Computed values

Q: What does r²SCAN give for Ni3Fe (Fm-3m) (remark: doubtful)?
A: The density of states within about 0.2 eV of the Fermi level is 0.904 states/eV per atom and the spin polarisation near the Fermi level is -66.61 %.

Task: estimate the GGA-PBEsol result for IrTiO₃ (R3c) (pressurized to 5 GPa).
Answer: density of states within about 0.2 eV of the Fermi level 0.714 states/eV per atom, spin polarisation near the Fermi level 40.33 % and largest spin moment on one atom 0.285 μB

Q: What does GGA-PBE give for PtIr₆Fe (P4/mmm)?
A: The density of states within about 0.2 eV of the Fermi level is 1.231 states/eV per atom, the spin polarisation near the Fermi level is 21.36 % and the largest spin moment on one atom is 2.551 μB.

Q: What does RPBE give for GeSi₆C (Pm) (+2.4% [010] uniaxial strain)?
A: The density of states within about 0.2 eV of the Fermi level is 0.077 states/eV per atom.

Task: estimate the r²SCAN result for 1T-RhTe2 (P-3m1).
Answer: density of states within about 0.2 eV of the Fermi level 0.523 states/eV per atom and mean Fermi velocity 6.132 10⁵ m/s

Q: What does AM05 give for cubic MoC (Fm-3m)?
A: The density of states within about 0.2 eV of the Fermi level is 0.614 states/eV per atom, the mean Fermi velocity is 6.048 10⁵ m/s, the shear modulus (Hill average) is 173.6 GPa, the Young's modulus (Hill average) is 449.4 GPa, the elastic constant C11 is 750.3 GPa and the elastic constant C12 is 171.8 GPa.

Q: What does GGA-PBEsol give for Pd₂LaSb₂ (P4/nmm)?
A: The density of states within about 0.2 eV of the Fermi level is 0.364 states/eV per atom.

Q: What does GGA-PBE give for LiCo2AlO4 (C2/m)?
A: The density of states within about 0.2 eV of the Fermi level is 0.409 states/eV per atom, the spin polarisation near the Fermi level is -100 % and the largest spin moment on one atom is 2.459 μB.

Task: estimate the r²SCAN result for B2 AlPd.
Answer: density of states within about 0.2 eV of the Fermi level 0.299 states/eV per atom, mean Fermi velocity 10.42 10⁵ m/s and melting point 1776 K
In experiments on it, the melting point is 1918 K.

Task: estimate the r²SCAN result for InGaAsSb (P3m1) (+1% biaxial strain in the (0001) plane).
Answer: density of states within about 0.2 eV of the Fermi level 0.091 states/eV per atom

Task: estimate the GGA-PBEsol result for Nb3CN2 (P-3m1) (+2.4% biaxial strain in the (0001) plane).
Answer: density of states within about 0.2 eV of the Fermi level 0.479 states/eV per atom, energy relative to the unstrained cell 16.57 meV/atom and mean in-plane stress, positive in tension 10.56 GPa

Task: estimate the LDA result for Ni3Al4 (C2/m) (+1% uniaxial strain along [010]).
Answer: density of states within about 0.2 eV of the Fermi level 0.495 states/eV per atom, energy relative to the unstrained cell 0.472 meV/atom and uniaxial stress, positive in tension 1.217 GPa